Simulation summary

PBEsol run on MoRu [P-6m2] finished: a = 2.738 Å, lattice constant c = 4.399 Å, density = 11.46 g/cm^3, average nearest-neighbor distance = 2.709 Å
PBE run on L10 NiFe [P4/mmm], (001) biaxial strain, ε = +1% finished: a = 2.543 Å, lattice constant c = 3.549 Å, density = 8.288 g/cm^3, average nearest-neighbor distance = 2.526 Å, minimum first-shell distance around Ni = 2.526 Å, maximum distance from Ni to its first-shell neighbors = 2.543 Å [lab value: unstrained NiFe (tetrataenite, P4/mmm): a = 2.533, c = 3.582 Å (X-ray diffraction), density 8.28 g/cm³]
PBEsol run on aluminum oxide (Al2O3) [C2/m], 7.5 GPa finished: a = 11.60 Å, unit-cell edge length b = 2.889 Å, lattice constant c = 5.594 Å, density = 3.726 g/cm^3, average nearest-neighbor distance = 1.774 Å, closest interatomic contact involving aluminum = 1.748 Å [lab value: Al2O3 (C2/m): a = 11.854, b = 2.904, c = 5.622 Å (neutron powder diffraction, on the paper's own axes); Al2O3 (θ, monoclinic, C2/m) at ambient pressure: density 3.56 g/cm³]
PBE run on PbSb2O6-type SrSb2O6 [P-31m], -1.2% biaxial strain in the (0001) plane finished: a = 5.289 Å, lattice constant c = 5.525 Å, density = 5.299 g/cm^3, average nearest-neighbor distance = 2.075 Å, minimum first-shell distance around Sb = 2.013 Å, maximum distance from Sb to its first-shell neighbors = 2.013 Å [lab value: unstrained SrSb2O6 (P-31m): a = 5.272, c = 5.366 Å (294 K, diffraction)]
PBEsol run on Hf5Zr2C7 [C2/m], -1% biaxial strain in the (100) plane finished: a = 10.91 Å, unit-cell edge length b = 3.237 Å, lattice constant c = 9.711 Å, density = 11.29 g/cm^3, average nearest-neighbor distance = 2.288 Å, minimum first-shell distance around Zr = 2.303 Å
LDA run on Al2GaAs3 [I-4m2], +2% biaxial strain in the (110) plane finished: a = 3.988 Å, lattice constant c = 17.22 Å, density = 4.230 g/cm^3, average nearest-neighbor distance = 2.455 Å, minimum first-shell distance around Al = 2.454 Å, maximum distance from Al to its first-shell neighbors = 2.458 Å
PBE run on Ga4P3As [Amm2], 3 GPa finished: a = 3.887 Å, unit-cell edge length b = 7.772 Å, lattice constant c = 10.98 Å, density = 4.472 g/cm^3, average nearest-neighbor distance = 2.366 Å, minimum first-shell distance around As = 2.413 Å
PBEsol run on ScInN2 [R-3m] finished: a = 3.249 Å, lattice constant c = 15.55 Å, density = 6.582 g/cm^3, average nearest-neighbor distance = 2.261 Å, minimum first-shell distance around In = 2.319 Å, maximum distance from In to its first-shell neighbors = 2.319 Å
PBE run on Hf3ZrN4 [R-3m] finished: a = 3.214 Å, lattice constant c = 31.61 Å, density = 12.03 g/cm^3, average nearest-neighbor distance = 2.262 Å, minimum first-shell distance around Hf = 2.242 Å, maximum distance from Hf to its first-shell neighbors = 2.275 Å
PBE run on Rb3PtO2 [P42/mnm] finished: a = 6.505 Å, lattice constant c = 7.505 Å, density = 5.055 g/cm^3, average nearest-neighbor distance = 2.412 Å
PBE run on Sr2ZrTiO6 [P4/mmm], at 3 GPa finished: a = 5.691 Å, lattice constant c = 4.060 Å, density = 5.181 g/cm^3, average nearest-neighbor distance = 2.153 Å, minimum first-shell distance around O = 1.949 Å, maximum distance from O to its first-shell neighbors = 2.075 Å
r²SCAN run on Mg2CdZn2O5 [R3m] finished: a = 3.277 Å, lattice constant c = 40.80 Å, density = 4.879 g/cm^3, average nearest-neighbor distance = 1.981 Å, minimum first-shell distance around O = 1.945 Å, maximum distance from O to its first-shell neighbors = 2.210 Å
PBE run on SnGeC14 [P-4m2], 16 GPa finished: a = 5.484 Å, lattice constant c = 3.883 Å, density = 5.111 g/cm^3, average nearest-neighbor distance = 1.646 Å, minimum first-shell distance around Sn = 1.922 Å, maximum distance from Sn to its first-shell neighbors = 1.922 Å
PBEsol run on C3Si2 [R3m], +1.5% biaxial strain in the (0001) plane finished: a = 3.036 Å, lattice constant c = 37.40 Å, density = 3.078 g/cm^3, average nearest-neighbor distance = 1.746 Å, minimum first-shell distance around C = 1.529 Å, maximum distance from C to its first-shell neighbors = 1.887 Å
PBEsol run on Ag6TeSe5 [P3m1], ε_[0001] = +1.5%, uniaxial finished: a = 4.275 Å, lattice constant c = 18.96 Å, density = 6.470 g/cm^3, average nearest-neighbor distance = 2.540 Å, minimum first-shell distance around Ag = 2.551 Å, maximum distance from Ag to its first-shell neighbors = 2.722 Å
PBEsol run on Hf3NbO8 [Amm2], ε_[010] = -3%, uniaxial finished: a = 3.612 Å, unit-cell edge length b = 6.878 Å, lattice constant c = 10.22 Å, density = 9.891 g/cm^3, average nearest-neighbor distance = 2.039 Å, minimum first-shell distance around Hf = 2.025 Å
PBE run on TiVCo2Si2 [Pmn2_1], (001) biaxial strain, ε = -0.75% finished: a = 3.595 Å, unit-cell edge length b = 5.988 Å, lattice constant c = 6.917 Å, density = 6.086 g/cm^3, average nearest-neighbor distance = 2.352 Å, minimum first-shell distance around V = 2.527 Å
PBE run on Sc3V2Si3 [P63/mcm] finished: a = 7.649 Å, lattice constant c = 5.181 Å
PBE+D3(BJ) run on TaMoS4 [Pm], (001) biaxial strain, ε = +2.4% finished: a = 5.749 Å, unit-cell edge length b = 3.312 Å, lattice constant c = 6.125 Å, density = 6.075 g/cm^3, average nearest-neighbor distance = 2.437 Å, minimum first-shell distance around Mo = 2.432 Å
PBEsol run on W3GeSi5 [Fmm2], 7.5 GPa finished: a = 4.505 Å, unit-cell edge length b = 13.52 Å, lattice constant c = 7.804 Å, density = 10.69 g/cm^3, average nearest-neighbor distance = 2.573 Å, minimum first-shell distance around Ge = 2.597 Å
PBE run on InAlPAs [P3m1], ε_[11-20] = +1.5%, uniaxial finished: a = 4.108 Å, lattice constant c = 6.791 Å, density = 4.104 g/cm^3, average nearest-neighbor distance = 2.499 Å, minimum first-shell distance around Al = 2.467 Å, maximum distance from Al to its first-shell neighbors = 2.486 Å
r²SCAN run on La3Ag3Si2Ge [P-6], -1% biaxial strain in the (0001) plane finished: a = 7.312 Å, lattice constant c = 4.431 Å, density = 7.035 g/cm^3, average nearest-neighbor distance = 2.889 Å, minimum first-shell distance around Si = 2.795 Å, maximum distance from Si to its first-shell neighbors = 3.120 Å
PBE run on PtCuAl [F-43m] finished: a = 5.868 Å, density = 9.387 g/cm^3, average nearest-neighbor distance = 2.541 Å
PBE run on aluminium phosphate tridymite [P6_3mc], (0001) biaxial strain, ε = -2.4% finished: a = 5.208 Å, lattice constant c = 8.885 Å, density = 1.941 g/cm^3, average nearest-neighbor distance = 1.552 Å, minimum first-shell distance around Al = 1.715 Å, maximum distance from Al to its first-shell neighbors = 1.731 Å [lab value: unstrained AlPO4 (trigonal, P3121): density 2.56 g/cm³ (single crystal, 298 K)]
PBE run on WGeSi [I4mm] finished: a = 3.287 Å, lattice constant c = 8.086 Å, density = 10.82 g/cm^3, average nearest-neighbor distance = 2.650 Å
PBEsol run on WMoTe4, two-dimensional crystal finished: a = 3.505 Å, unit-cell edge length b = 6.071 Å, average nearest-neighbor distance = 2.714 Å, geometric thickness (center to center of the outermost atoms) = 3.624 Å, minimum first-shell distance around W = 2.717 Å, maximum distance from W to its first-shell neighbors = 2.719 Å
PBE run on SrFeNO2 [P4/mmm] finished: a = 3.996 Å, lattice constant c = 3.593 Å, density = 5.483 g/cm^3, average nearest-neighbor distance = 2.055 Å, minimum first-shell distance around N = 1.796 Å, maximum distance from N to its first-shell neighbors = 1.796 Å
PBE run on MgNi6Ge6 [P6/mmm] finished: a = 5.084 Å, lattice constant c = 7.890 Å
PBEsol run on Ti2Pd3 [Cmcm] finished: a = 14.09 Å, unit-cell edge length b = 4.686 Å, lattice constant c = 4.560 Å, density = 9.159 g/cm^3, average nearest-neighbor distance = 2.611 Å, minimum first-shell distance around Ti = 2.589 Å [lab value: a = 14.33, b = 4.64, c = 4.61 Å (diffraction, on the paper's own axes)]
PBE run on CuZnS2 [P-4m2] finished: a = 3.733 Å, lattice constant c = 5.445 Å, density = 4.225 g/cm^3, average nearest-neighbor distance = 2.297 Å, minimum first-shell distance around Cu = 2.284 Å, maximum distance from Cu to its first-shell neighbors = 2.284 Å
PBEsol run on Li7NbO6 [R3], (0001) biaxial strain, ε = -1% finished: a = 5.465 Å, lattice constant c = 14.64 Å, density = 3.124 g/cm^3, average nearest-neighbor distance = 1.904 Å, minimum first-shell distance around Nb = 1.982 Å, maximum distance from Nb to its first-shell neighbors = 2.025 Å
PBEsol run on Ga2AlBN4 [P3m1], 8 GPa finished: a = 2.983 Å, lattice constant c = 9.828 Å, density = 5.115 g/cm^3, average nearest-neighbor distance = 1.761 Å